Simulation summary

We ran DFT-PBEsol on NiWO4 (space group #13) (+0.75% isotropic strain within the (010) plane) (remark: not the ground state) and found that its lowest optical phonon frequency at Γ (imaginary shown as negative) is 96.31 cm-1.
We ran HSE06+D3(BJ) on trigonal Se (+1.6% isotropic strain within the (11-20) plane) and found that its theoretical lowest direct band-gap energy E_dir is 1.588 eV. In the lab, unstrained Se (P3221) shows a smallest direct gap of 1.95 eV (at an unstated temperature).
We ran MS1 on LiNiH3 (space group #221) and found that its atomic volume is 7 A^3/atom.
When Sn5S4Se (space group #139) (with the lattice vectors of Pb5S4Se) is calculated with DFT (r2SCAN) (remark: doubtful: the gap is so narrow that the bands may be crossed or inverted), the theoretical energy gap is 0.1 eV. Measurements on SnS0.8Se0.2 (alloy, orthorhombic, Pnma) find a smallest direct gap of 1.2 eV (film, UV-Vis transmission).
We ran LAK on Mg4Pt2SnGe (space group #187) and found that its theoretical energy gap is 0.0 eV.
We ran DFT (r2SCAN) on CaBiAsO6 (space group P312) and found that its theoretical energy gap is 2.2 eV.
We ran revTPSS on GeNb2SiSb2 (space group #115) and found that its mean density of states in a window of roughly ±0.4 eV centred on E_F is 0.222 states/eV per atom.
When GaAl5As6 (space group #25) is calculated with DFT-PBEsol (remark: without LO-TO splitting), the highest Γ-point phonon frequency is 378 cm-1.
We ran PET-OMat-S (machine-learned potential) on TiCoIrAl (space group Pmmm) and found that its atomic volume is 14 A^3/atom.
When SnSi2Ge3 (space group #156) is calculated with DFT (LDA) (remark: without LO-TO splitting), the highest Γ-point phonon frequency is 393 cm-1.
We ran SevenNet-0 (machine-learned potential) on gamma-KNO3 and found that its heat of formation is -1.1 eV/atom. Measurements on KNO3 (Pnma) find a formation enthalpy of -494.5 kJ/mol, or -1.025 eV/atom (298.15 K, National Bureau of Standards evaluation of thermochemical measurements).
When Pb5SSe2Te2 (space group #107) is calculated with rev-vdW-DF2, the heat of formation is -0.5 eV/atom.